{"formula": "ordered Ge0.5Si0.5O2 (100) surface", "sg": "P2_1", "case": "4.4 Å thick layer", "xc": "LAK", "EA [eV]": 3.70}
{"formula": "ordered Mg0.5Zn0.5O (11-20) surface", "sg": "R-3m", "case": "9.0 Å thick layer", "xc": "PBEsol+U", "EA [eV]": 3.62}
{"formula": "YAlInN3", "sg": "P3m1", "case": "(11-20) surface, 4.8 Å film", "xc": "DFT (PBEsol)", "EA [eV]": 3.71}
{"formula": "InGaS2", "sg": "R3m", "case": "sheet, 2 layers", "xc": "r2SCAN+rVV10", "remark": "doubtful", "EA [eV]": 4.83}
{"formula": "ordered Cd0.5Zn0.5Cl2", "sg": "C2/m", "case": "two-dimensional crystal, 2-layer stack", "xc": "r2SCAN+D3(BJ)", "EA [eV]": 3.64}
{"formula": "PbFCl-type ZrOS (100) surface", "case": "3.6 Å thick layer", "xc": "rSCAN", "EA [eV]": 4.39}
{"formula": "t-HfO2 (100) surface", "case": "5.3 Å thick layer", "xc": "r2SCAN meta-GGA", "EA [eV]": 1.82, "lab value": "HfO2 (phase not stated): electron affinity 2.5 eV"}
{"formula": "zinc-blende InSb (110) surface", "case": "6.8 Å thick layer", "xc": "DFT-LDA", "EA [eV]": 4.74, "lab value": "electron affinity 4.59 eV (single crystal, (110) face, photoelectric threshold minus gap)"}
{"formula": "BiSbI6", "sg": "R3", "case": "two-dimensional crystal, 3-layer stack", "xc": "HSE06@PBE", "EA [eV]": 3.71}
{"formula": "SiO2 (100) surface", "sg": "I4_1/amd", "case": "7.0 Å thick layer", "xc": "r2SCAN+rVV10", "EA [eV]": 2.25, "lab value": "SiO2 (amorphous): electron affinity 0.9 eV (298 K)"}
{"formula": "alpha-GeSe", "sg": "Pnma", "case": "two-dimensional crystal, 3-layer stack", "xc": "DFT-LDA", "EA [eV]": 3.91, "lab value": "GeSe (Pnma): electron affinity 4.27 eV (ionisation energy less the band gap)"}
{"formula": "CsBaI3 (001) surface", "sg": "Pnma", "case": "10.1 Å thick layer", "xc": "HSE06@PBE", "EA [eV]": 1.51}
{"formula": "hexagonal ZnTiO3 (0001) surface", "case": "9.2 Å thick layer", "xc": "DFT-LDA", "EA [eV]": 3.50}
{"formula": "diamond cubic Si", "sg": "Fd-3m", "case": "(111) surface, 12.6 Å film, hydrogen-capped", "xc": "revPBE", "EA [eV]": 3.71}
{"formula": "InGa5Te6", "sg": "Cm", "case": "sheet, 2 layers", "xc": "HSE06@PBE", "EA [eV]": 3.38}
{"formula": "α-CuInSe2 (110) surface", "case": "8.2 Å thick layer", "xc": "DFT-LDA", "EA [eV]": 4.48, "lab value": "CuInSe2 (I-42d): electron affinity 4.58 eV"}
{"formula": "SnPS3", "case": "two-dimensional crystal", "xc": "DFT (PBE)", "EA [eV]": 4.20}
{"formula": "CdZnTe2", "sg": "I-42d", "case": "(110) surface, 6.7 Å film", "xc": "DFT (PBEsol)", "EA [eV]": 3.68}
{"formula": "Zn5S2Se2Te (100) surface", "sg": "Imm2", "case": "8.0 Å thick layer", "xc": "DFT (PBEsol)", "EA [eV]": 3.71}
{"formula": "Cs2SeBr6", "sg": "Fm-3m", "case": "(111) surface, 6.2 Å film", "xc": "DFT (PBEsol)", "EA [eV]": 4.07}
{"formula": "ordered AlSe0.5S0.5", "sg": "R3m", "case": "two-dimensional crystal, 2-layer stack", "xc": "DFT (PBEsol)", "remark": "doubtful", "EA [eV]": 4.14}
{"formula": "Al3NPSb", "sg": "Cm", "case": "(010) surface, 7.3 Å film", "xc": "r2SCAN meta-GGA", "EA [eV]": 3.77}
{"formula": "InAlP2", "sg": "P3m1", "case": "(11-20) surface, 14.0 Å film", "xc": "HSE06@PBE", "EA [eV]": 3.76}
{"formula": "Li4SiGeO6 (010) surface", "sg": "Cm", "case": "14.2 Å thick layer", "xc": "DFT (PBEsol)", "EA [eV]": 1.90}